NaYS2 (R-3m) by r²SCAN → static dielectric constant 12.2
GaLa5Te8 (I-4) by r2SCAN and r2SCAN+rVV10 → static dielectric constant 32.0
CdMgO2 (R-3m) by r²SCAN → static dielectric constant 14.4
VCuAg2Te4 (P-42m) by r2SCAN and r2SCAN+rVV10 → static dielectric constant 10.0
Cr2CaO4 (Pmmn) by r2SCAN+U and HSE06 → static dielectric constant 9.5
Sr2MgGe2O7 (P-421m) by r²SCAN → static dielectric constant 8.8 [experiment: static permittivity = 8.56 (polycrystal, microwave dielectric measurement)]
LaY15O24 (C2) by r²SCAN → static dielectric constant 13.1
CuGaS2O8 (C2/m) by r²SCAN → static dielectric constant 6.7
Sr3BaSi2 (Pmc21) by r²SCAN → static dielectric constant 29.3
GaMnYO5 (Pbam) by r2SCAN+U and HSE06 → static dielectric constant 13.2
B6O (Cmcm) by r²SCAN → static dielectric constant 6.3
huntite-type YCr3B4O12 by r2SCAN+U and HSE06 → static dielectric constant 10.0
V5TlS8 (Cm) by r2SCAN and PBEsol+U → static dielectric constant 29.9
CsC3ON3 (P21/c) by r²SCAN → static dielectric constant 5.1
matlockite-type PbIF by r2SCAN and r2SCAN+rVV10 → static dielectric constant 42.2
TlH2PO3 (Pna21) by r²SCAN → static dielectric constant 8.2
LuTlS2 (R-3m) by r²SCAN → static dielectric constant 24.3
α-BeCl2 by r2SCAN and r2SCAN+rVV10 → static dielectric constant 3.6
Cr2CaBa2O6 (I4/mmm) by r2SCAN+U and HSE06 → static dielectric constant 17.0
HgAu2F8 (P4/mcc) by r²SCAN → static dielectric constant 5.3
BiLuO4 (P2/c) by r²SCAN → static dielectric constant 47.7
rhombohedral perovskite CsGeCl3 by r2SCAN and r2SCAN+rVV10 → static dielectric constant 11.0
HfS3 (P21/m) by r2SCAN and r2SCAN+rVV10 → static dielectric constant 10.0
K2Ga2O(BO3)2 (P321) by r²SCAN → static dielectric constant 7.1